DFT results

## Li2Ta5Ru3Ir3Al2Sn3 (C2, monoclinic)
DFT-r2SCAN results
bulk modulus K: 196 GPa

## Al2Si2O7 (P-1, triclinic)
DFT-r2SCAN results
bulk modulus K: 264 GPa

## Na2CuBeAl3Si2 (Imm2)
DFT-r2SCAN results
bulk modulus K: 54 GPa

## Rb2ZnBeFeTe4 (C2/c, monoclinic)
r²SCAN+rVV10 results
bulk modulus K: 25 GPa

## HfTiO4 (P21/c)
DFT-r2SCAN results
bulk modulus K: 218 GPa
experiment: HfTiO4 (columbite-type (alpha-PbO2), disordered cations, Pbcn): bulk modulus = 147 GPa (ceramic, 300 K, high-pressure x-ray diffraction)

## Pd3Bi2S2 (I213)
DFT-PBEsol results
bulk modulus K: 76 GPa

## Cu5Si (P-62m, hexagonal)
DFT-r2SCAN results
bulk modulus K: 167 GPa

## Mg4Pd5Sb4 (P-43m, cubic)
r²SCAN+rVV10 results
bulk modulus K: 100 GPa

## Zr24IrO47 (P1, triclinic)
DFT-r2SCAN results
bulk modulus K: 208 GPa

## TaNb2Sn (P4/nmm, tetragonal)
r²SCAN+rVV10 results
bulk modulus K: 160 GPa

## Li3As4O12 (P-1)
r²SCAN+rVV10 results
bulk modulus K: 108 GPa

## Ba4Sb6O19 (I41/amd)
DFT-r2SCAN results
bulk modulus K: 132 GPa

## LiBaGaAl2N4 (P42/m)
r²SCAN+rVV10 results
bulk modulus K: 137 GPa

## TiGeSi (Cmcm)
DFT-r2SCAN results
bulk modulus K: 125 GPa

## CuBe7Zn4 (R3m, rhombohedral)
DFT-r2SCAN results
bulk modulus K: 122 GPa

## RbSc12In11Ta4Se36 (P-6m2, hexagonal)
r²SCAN+rVV10 results
bulk modulus K: 19 GPa

## Li6Sr2PbO6 (R-3, rhombohedral)
DFT-r2SCAN results
bulk modulus K: 85 GPa

## MnAlSi (P4/nmm, tetragonal)
DFT-r2SCAN results
bulk modulus K: 135 GPa

## CuGaGe2P4 (I-4, tetragonal)
r²SCAN+rVV10 results
bulk modulus K: 94 GPa

## Al4SbAs3 (P63mc)
r²SCAN+rVV10 results
bulk modulus K: 71 GPa

## WCoRu2 (Cmcm, orthorhombic)
DFT-r2SCAN results
bulk modulus K: 295 GPa

## CuCdScS3 (R3m, rhombohedral)
DFT-r2SCAN results
bulk modulus K: 75 GPa

## K4Zn4H6Te3 (Cmc21, orthorhombic)
r²SCAN+rVV10 results
bulk modulus K: 24 GPa

## Sc7In3S12 (P21/m, monoclinic)
r²SCAN+rVV10 results
bulk modulus K: 35 GPa